First-principles data

Experiment gives unstrained As2Se3 (C2/m) a volume of 23.13 Å³/atom (diffraction). With rVV10, we obtain for monoclinic As2Se3 [C2/m] (uniaxial strain ∥ [100]: +3%) an atomic volume of 25.6 Å3/atom.